First-principles data

Co<sub>4</sub>Ni<sub>3</sub> (I4/mmm, no. 139)
functional: EAM (force field)
volume per atom: 11.0 A^3/atom

bromine (Cmce, no. 64)
functional: rev-vdW-DF2
volume per atom: 30.8 A^3/atom
expt.: volume = 33.99 Å³/atom (250 K, diffraction)

PbFCl-type zirconium oxysulfide
functional: PET-OMat-S (machine-learned potential)
volume per atom: 13.9 A^3/atom
expt.: ZrOS (P213): volume = 15.40 Å³/atom (diffraction)

SrRu2GeAs (Cm)
functional: PET-OMAD-S (machine-learned potential)
volume per atom: 18.8 A^3/atom

CaInBr3 (R3m)
functional: PET-OMAD-S (machine-learned potential)
volume per atom: 36.3 A^3/atom

zirconium silicate (Cmmm, no. 65)
functional: DFT (LDA)
volume per atom: 10.0 A^3/atom
expt.: ZrSiO4 (I41/amd): volume = 10.90 Å³/atom (diffraction)

Ce<sub>2</sub>Ir<sub>3</sub>PdSi<sub>4</sub> (P-4m2, no. 115)
functional: SevenNet-0 (machine-learned potential)
volume per atom: 17.4 A^3/atom

RbKCdO<sub>2</sub> (I4mm, no. 107), (001) in-plane biaxial strain of +3%
functional: revTPSS
volume per atom: 24.7 A^3/atom

W<sub>2</sub>Au (C2/m, no. 12)
functional: DFT-PBEsol
volume per atom: 16.1 A^3/atom

RuSn<sub>2</sub> (Fm-3m, no. 225)
functional: vdW-DF-C09
volume per atom: 21.6 A^3/atom
expt.: RuSn2 (I4/mcm): volume = 19.37 Å³/atom (diffraction)

TiNb<sub>3</sub>Co<sub>2</sub>Si<sub>4</sub> (C2, no. 5)
functional: PET-OMat-S (machine-learned potential)
volume per atom: 14.2 A^3/atom

FePt<sub>3</sub>Ni<sub>8</sub> (P2/m, no. 10), (100) in-plane biaxial strain of +1.5%
functional: SevenNet-l3i5 (machine-learned potential)
volume per atom: 12.3 A^3/atom